Sn3HgSTe3 (space group R3m) by MACE-MPA-0 (machine-learned potential) → average volume per atom 30 Å³/atom
ordered Sn0.125Si0.875C (space group R3m), (0001) in-plane biaxial strain of +1% by DFT (PBEsol) → average volume per atom 11 Å³/atom
lead cadmium selenide (PbCd4Se5) (space group Imm2), [001] axis strained uniaxially by -1.5% by DFT (PBEsol) → average volume per atom 30 Å³/atom
VS (space group Pnma), -1.6% biaxial strain in the (010) plane by DFT (PBEsol) → average volume per atom 13 Å³/atom [lab value: unstrained VS (Pnma): volume 14.11 Å³/atom (diffraction)]
vanadium cobalt germanide (VCo6Ge) (space group P4/mmm), (001) in-plane biaxial strain of -0.5% by DFT (PBEsol) → average volume per atom 11 Å³/atom
Mn6CN2 (space group P-31m), 10 GPa by DFT-LDA (remark: doubtful: it relaxed to a cell whose proportions differ from the given one's by over 8%) → average volume per atom 8 Å³/atom
titanium(III) oxyfluoride (TiOF) (space group P41212) by DFT (PBEsol) → average volume per atom 11 Å³/atom
TiMnAu6 intermetallic (space group C2/m) by HSE06 hybrid DFT → average volume per atom 17 Å³/atom
Sn2Te3 (space group P1) by DFT (PBEsol) → average volume per atom 31 Å³/atom
CaPdCuGa2 intermetallic (space group I-4m2), 2.5 GPa by DFT (PBEsol) (remark: doubtful: it relaxed to a cell whose proportions differ from the given one's by over 8%) → average volume per atom 17 Å³/atom
PtGa intermetallic (space group Pm-3m) by mBEEF → average volume per atom 14 Å³/atom
RuCo2PdNi4 intermetallic (space group Pmmm) by MACE-MPA-0 (machine-learned potential) → average volume per atom 12 Å³/atom
RuMn2Al3 intermetallic (space group P4/mmm) by SevenNet-l3i5 (machine-learned potential) → average volume per atom 13 Å³/atom
ordered Pb3Cd2Se2Te0.5S2.5 (space group Pm), [100] axis strained uniaxially by -3% by HSE06 hybrid DFT → average volume per atom 26 Å³/atom
MgMo5Se8 (space group F-43m) by DFT (PBEsol) → average volume per atom 21 Å³/atom
ordered Mg0.2Hg0.4Zn0.4S (space group C2221) by r2SCAN meta-GGA → average volume per atom 23 Å³/atom
ordered Ga0.5Al0.5P0.5As0.5 (space group Pmm2), (100) in-plane biaxial strain of +1.5% by SevenNet-l3i5+D3(BJ) (machine-learned potential) → average volume per atom 22 Å³/atom
hafnium indium nitride (Hf3InN) (space group Pm-3m) by DFT (PBEsol) → average volume per atom 17 Å³/atom
V2Ni3 intermetallic (space group I4/mmm) by MACE-MPA-0 (machine-learned potential) → average volume per atom 12 Å³/atom
NiGeO3 (space group R32), R32-type order, 75% pairs of dissimilar atoms by HSE06 hybrid DFT → average volume per atom 9 Å³/atom
B1 indium nitride by DFT (PBEsol) → average volume per atom 12 Å³/atom [lab value: InN (P63mc): volume 15.39 Å³/atom (diffraction)]
barium nickel phosphide (Ba2NiP2) (space group I4/mmm), 2 GPa by DFT (PBEsol) → average volume per atom 28 Å³/atom
ordered Hf0.8Zr0.2Ir (space group P4/mmm) by r2SCAN meta-GGA → average volume per atom 17 Å³/atom
cobalt palladium silicide (CoPd5Si3) (space group I-4m2) by vdW-DF-cx → average volume per atom 15 Å³/atom